1. dhcp aluminum: CHGNet 0.3.0 (machine-learned potential) bulk modulus 53 GPa [measured: Al (Fm-3m): bulk modulus 75.2 GPa]
2. hcp Pd [P63/mmc]: GFN1-xTB (tight binding) bulk modulus 150 GPa [measured: Pd (fcc, Fm-3m): bulk modulus 181 GPa]
3. BiTiAl2O6 (bismuth titanium aluminum oxide) [R3]: PET-OMat-S (machine-learned potential) bulk modulus 162 GPa
4. Li2AgAl3O6 (lithium silver aluminum oxide) [C2/m]: SevenNet-l3i5 (machine-learned potential) bulk modulus 134 GPa
5. Ga3Al3N3As2P [P31m]: PET-OMat-S (machine-learned potential) bulk modulus 89 GPa
6. TiMoN (titanium molybdenum nitride) [I-4m2]: PET-OMAD-S (machine-learned potential) bulk modulus 220 GPa
7. CuAgBr2 (copper silver bromide) [R3m]: SevenNet-l3i5 (machine-learned potential) bulk modulus 31 GPa
8. MoMnAl [I4mm]: PET-OMat-S (machine-learned potential) bulk modulus 193 GPa
9. SnPb6Ge7 (tin lead germanide) [C2]: PET-OMat-S (machine-learned potential) bulk modulus 37 GPa
10. GaAlBAs3 [P3m1]: PET-MAD-S 1.6 (machine-learned potential) bulk modulus 81 GPa
11. CoPd2NiGe4 (cobalt palladium nickel germanide) [Pm]: LDA bulk modulus 166 GPa
12. Sn4S3Se5 [Cm]: SevenNet-l3i5+D3(BJ) (machine-learned potential) bulk modulus 30 GPa
13. WMoO4 [P-3m1]: PET-MAD-S 1.6+D3(BJ) (machine-learned potential) bulk modulus 90 GPa
14. magnesium tantalate [Cmmm]: SevenNet-0 (machine-learned potential) bulk modulus 169 GPa [measured: MgTa2O6 (P42/mnm): bulk modulus 205.8 GPa (powder, high-pressure synchrotron X-ray diffraction)]
15. chalcopyrite CdSnSb2: PET-OMat-S (machine-learned potential) bulk modulus 38 GPa
16. AgCuNiSn [Pmm2]: PET-OMat-S (machine-learned potential) (remark: doubtful: it relaxed to a cell whose proportions differ from the given one's by over 8%) bulk modulus 106 GPa
17. antiperovskite Sc3AlC, keeping the Sc3GaC lattice: PBE bulk modulus 109 GPa
18. B1 lithium fluoride: PET-OMAD-S (machine-learned potential) bulk modulus 86 GPa [measured: bulk modulus 70 GPa (300 K)]
19. NbMoN2 (niobium molybdenum nitride) [P-3m1]: MACE-MPA-0 (machine-learned potential) bulk modulus 384 GPa
20. Cu2InGaO4 (copper indium gallium oxide) [P-3m1], keeping the Cu2InAlO4 lattice: PBEsol bulk modulus 179 GPa
21. Tl3BiSe3 (thallium bismuth selenide) [R3m]: SevenNet-l3i5 (machine-learned potential) bulk modulus 11 GPa
22. KPtS6I [P312]: MACE-MPA-0 (machine-learned potential) bulk modulus 19 GPa
23. YScGaN3 [P3m1]: PBE bulk modulus 179 GPa
24. hexagonal diamond silicon [P6_3/mmc]: PBEsol bulk modulus 94 GPa [measured: Si (cubic diamond, Fd-3m): bulk modulus 98 GPa (298 K)]